DFT results

Within MS2, the neutral tantalum vacancy in TaSi$_3$C$_4$ (space group P3m1, #156) (32-atom cell, from the pure elements) (remark: doubtful: it includes the strain energy of another functional's geometry) is found to have an E$_{form}$ of 3.4 eV.
tetragonal SrTiO3 (space group I4/mcm) was studied in MACE-MPA-0 (machine-learned potential), where its cell volume per atom equals 12 Å³/atom. Measurements on it find a volume of 11.84 Å³/atom (diffraction).
Within r²SCAN+rVV10, a CrB-type NiB(001) slab (8.9 Å film) is found to have a workfunction of 5.3 eV.
Fe2P-type CoNiP was studied in LDA (remark: doubtful: it includes the strain energy of another functional's geometry), where its ΔE$_f$ equals -0.6 eV atom⁻¹.
Na$_4$PdPtAs$_4$ (space group C2/m, #12) was studied in PBEsol (remark: doubtful: it includes the strain energy of another functional's geometry), where its ΔE$_f$ equals -0.4 eV atom⁻¹.
Ni$_2$ZnGa (space group P4/mmm, #123) was studied in r²SCAN (remark: doubtful: it includes the strain energy of another functional's geometry), where its ΔE$_f$ equals -0.3 eV atom⁻¹.
Within HSE06@PBE, a ZnSiN$_2$(11$\bar{2}$0) slab (space group R$\bar{3}$m, #166) (8.5 Å film) is found to have a VBM depth below vacuum of 6.2 eV.
Within LDA, an orthorhombic PdSi(100) slab (11.1 Å film) is found to have an electronic DOS in a window of about ±0.2 eV centered on the Fermi energy of 0.360 states/eV per atom.
Within PBE, ScTaMo$_4$ (space group F$\bar{4}$3m, #216) is found to have a ΔE$_f$ of 0.0 eV atom⁻¹.
Hf$_3$SnSe$_2$S$_6$ (space group C2/m, #12) was studied in r²SCAN+rVV10, where its enthalpy of mixing ΔH$_{mix}$ from the P$\bar{3}$m1 end members Sn$_2$SeS$_3$ and Hf$_2$SeS$_3$ equals 41.32 meV/atom.
The neutral cadmium self-interstitial in Cd$_2$I$_3$Cl (space group R$\bar{3}$m, #166) (24-atom cell, from the pure elements) was studied in PBE+D3(BJ), where its E$_{form}$ equals 1.3 eV.
Within LDA, a beta-Zr$_2$N$_2$S(11$\bar{2}$0) slab (3.6 Å film) is found to have a ⟨d$_{NN}$⟩ of 2.114 angstrom, a film thickness t from the outermost nuclear positions of 2.260 angstrom and a shortest nearest-neighbor distance of 1.996 angstrom.
A sheet of 2H-WTe2 (space group P63/mmc) (1 layer) was studied in rev-vdW-DF2, where its electron affinity χ equals 3.8 eV.
The neutral silicon vacancy (site 2 of 2) in GeSi$_5$N$_8$ (space group I$\bar{4}$, #82) (28-atom cell) was studied in PBE, where its M$_{tot}$ per cell equals 4 Bohr magnetons.
a PtPdGe$_2$(010) slab (space group Pmc2$_1$, #26) (18.4 Å film) was studied in BLYP, where its workfunction equals 4.3 eV.
A nanosheet of WSTe (space group P6$_3$mc, #186) (1 layer) was studied in LDA (remark: doubtful), where its electron affinity χ equals 3.3 eV.
a RuIr$_5$(010) slab (space group C2/m, #12) (12.1 Å film) was studied in r²SCAN, where its electronic DOS in a window of about ±0.2 eV centered on the Fermi energy equals 1.084 states/eV per atom.
zinc-blende AlAs (space group F-43m) was studied in PBEsol+D3(BJ), where its cell volume per atom equals 22 Å³/atom. Experimentally, AlAs (F-43m) has a volume of 22.67 Å³/atom (diffraction).
Within HSE06@PBE, a neutral Te-on-Se antisite in Zn3SSeTe (space group P3m1) (24-atom cell) is found to have a computed widest band gap in the vicinity of the Fermi level of 1.368 eV and a computed HOMO-LUMO gap of 1.368 eV.
Within PBEsol+U, CrOCl (space group Pmmn, #59) is found to have a net magnetic moment μ of 1.0 μB/atom.
galena (PbS) was studied in PBEsol, where its a-axis lattice constant equals 5.903 angstrom. Measurements on it find a = 5.924 Å (galena).
Within PBE, a L11 CoPt(11$\bar{2}$0) slab (6.8 Å film) is found to have a ⟨d$_{NN}$⟩ of 2.535 angstrom, a film thickness t from the outermost nuclear positions of 5.322 angstrom and a shortest nearest-neighbor distance of 2.425 angstrom.
Within PBEsol, a (001)-oriented slab of PdAu (about 12 Å thick ({111} on the underlying cubic axes), with Ni for the outermost Pd) is found to have an electronic DOS in a window of about ±0.2 eV centered on the Fermi energy of 1.128 states/eV per atom, a near-E$_F$ spin polarization of -62.62 % and a largest atomic spin magnetic moment of 0.666 Bohr magnetons.
Within PBE, a W$_2$MoSi$_6$(100) slab (space group C2/m, #12) (17.6 Å film) is found to have a workfunction of 4.7 eV.